First-principles data

## monoclinic Bi1 Sb3 Se1 Te5 (Cm)
PBE+D3(BJ) results
a: 7.373 Å
length of lattice vector b: 4.258 Å
c lattice constant: 19.96 Å

## orthorhombic In1 N6 Sc4 Y1 (Cmmm)
DFT (LDA) results
a: 4.545 Å
length of lattice vector b: 13.63 Å
c lattice constant: 4.545 Å

## orthorhombic Hf1 Pd1 Si1 (Pnma)
DFT-PBE results
a: 6.604 Å
length of lattice vector b: 3.881 Å
c lattice constant: 7.610 Å
measured: a = 6.57, b = 3.874, c = 7.565 Å (diffraction, on the paper's own axes)

## rhombohedral Al1 As1 In1 Sb1 (R3m), substitutional Pb impurity at the In site (Pb_{In}), 1 in 7
DFT-PBE results
a: 4.415 Å
c lattice constant: 21.56 Å
average distance from the dopant site to its 4 nearest neighbors: 2.871 Å
volume change per atom: 1.397 %

## tetragonal SrMoO4
DFT-PBE results
a: 5.469 Å
c lattice constant: 12.20 Å
measured: a = 5.383 Å (powder X-ray diffraction)

## hexagonal B2 Co3 Sc1 (P6/mmm), substitutional C impurity at the B site (C_{B}), 8.33% C
DFT-PBE results
a: 4.886 Å
c lattice constant: 2.955 Å
average distance from the dopant site to its 6 nearest neighbors: 1.970 Å
volume change per atom: -0.423 %

## B2 RbCl
DFT-PBEsol results
a: 3.888 Å
calculated density: 3.417 g/cm3
mean NN distance: 3.367 Å
minimum atomic pair distance r_min: 3.367 Å
measured: RbCl (rock-salt, Fm-3m): density = 2.803 g/cm³

## orthorhombic Ge2 Mo1 Si4 W2 (Imm2), substitutional Bi impurity at the Si site (Bi_{Si}) (next to 4 Ge, 1 Mo, 1 Si and 4 W), 1 in 12
DFT-r2SCAN results
a: 3.291 Å
length of lattice vector b: 9.858 Å
c lattice constant: 8.040 Å
average distance from the dopant site to its 10 nearest neighbors: 2.767 Å
volume change per atom: 3.958 %